Calculated properties

With MACE-MPA-0 (machine-learned potential), we obtain for Pt2CoNiSi4 (Pm) (remark: without LO-TO splitting) a highest-frequency Γ mode without LO–TO splitting of 391 1/cm.
Calculations on a sheet of HfSTe (-0.5% biaxial strain in its plane) with MACE-MPA-0 (machine-learned potential) (remark: without LO-TO splitting) yield a highest-frequency Γ mode without LO–TO splitting of 268 1/cm.
Calculations on rhombohedral MgPbSe2 (R3m, no. 160) with LDA (remark: without LO-TO splitting) yield a highest-frequency Γ mode without LO–TO splitting of 276 1/cm.
With PET-OMat-S+D3(BJ) (machine-learned potential), we obtain for cinnabar (HgS) (P3_221, no. 154) (remark: without LO-TO splitting) a highest-frequency Γ mode without LO–TO splitting of 321 1/cm. In experiments on HgS (P3221), the highest zone-centre phonon is 342 cm⁻¹ (Raman and infrared spectroscopy).